GFN1-xTB (tight binding) gives zinc-blende Si0.5Ge0.5 (under 1 GPa) a mean atomic volume of 23 A^3/atom.
DFT-r2SCAN predicts that rock-salt MgTe has a mean atomic volume of 26 A^3/atom. In experiments on MgTe (P63mc), the volume is 33.00 Å³/atom (diffraction).
DFT-PBEsol predicts that LiI in Fm-3m, no. 225 has a mean atomic volume of 26 A^3/atom. Measurements on it find a volume of 27.00 Å³/atom (diffraction).
DFT-PBE gives ordered Cd0.5Zn0.5Te in R3m, no. 160 a mean atomic volume of 33 A^3/atom.
DFT (LDA) predicts that Al4Co in I4/m, no. 87 has a mean atomic volume of 13 A^3/atom.
PET-OMat-S (machine-learned potential) gives W2TaMo in P4/mmm, no. 123 a mean atomic volume of 17 A^3/atom.
MACE-MPA-0 (machine-learned potential) gives In2GaN3 in P-3m1 (+2% biaxial strain in the (0001) plane) a mean atomic volume of 12 A^3/atom.